First-principles data

formula	space group	case	lab value	functional	result
Si<sub>2</sub>TaTiW<sub>2</sub>	Fmm2	-	-	HSE06 hybrid DFT	density of states within about 0.2 eV of the Fermi level 0.559 states/eV per atom
IrPSe	P2<sub>1</sub>3	-	-	HSE06 hybrid DFT	computed smallest direct gap 2.785 eV
Au<sub>2</sub>Ir	I4/mmm	-	-	HSE06 hybrid DFT	computed band gap 0.00 eV
Ca<sub>2</sub>Mg<sub>4</sub>PdPt<sub>3</sub>	Amm2	-	-	DFT (PBEsol)	longitudinal speed of sound in a polycrystal 3.941 km/s; transverse speed of sound in a polycrystal 1.901 km/s; elastic Debye temperature 233.4 K
Ge<sub>2</sub>IrLaPt	I-4m2	-	-	DFT (PBEsol)	energy of formation -0.80 eV per atom
GeK<sub>3</sub>Se<sub>3</sub>	C2/m	-1.2% biaxial strain in the (010) plane	-	HSE06 hybrid DFT	computed smallest direct gap 2.892 eV
double perovskite AlNbO<sub>6</sub>Sr<sub>2</sub>	-	+3% biaxial strain in the (111) plane	-	r2SCAN meta-GGA	volume 12.3 Å³ per atom
As<sub>4</sub>GaIn<sub>3</sub>	P2/m	-	As4GaIn3 (alloy, F-43m): band gap = 0.57 eV (13 K, photoluminescence)	r²SCAN+rVV10	computed band gap 0.00 eV
Au<sub>2</sub>Ba<sub>4</sub>O<sub>8</sub>Sr	I4/mmm	-	-	DFT (PBEsol)	volume 16.6 Å³ per atom
Cs<sub>2</sub>F<sub>6</sub>Pb	P-3m1	-	-	r2SCAN meta-GGA	lowest optical phonon at the zone centre (negative if imaginary) 57.74 cm⁻¹; mean electronic relative permittivity 2.345; long-wavelength refractive index (mean over directions) 1.531; birefringence (extraordinary less ordinary index) -0.025
NiScZn<sub>4</sub>	P-6m2	-	-	PBEsol+DMFT	computed band gap 0.00 eV
I<sub>2</sub>Se<sub>2</sub>Zr	C2/m	-	-	MACE-MPA-0+D3(BJ) (machine-learned potential)	volume 31.2 Å³ per atom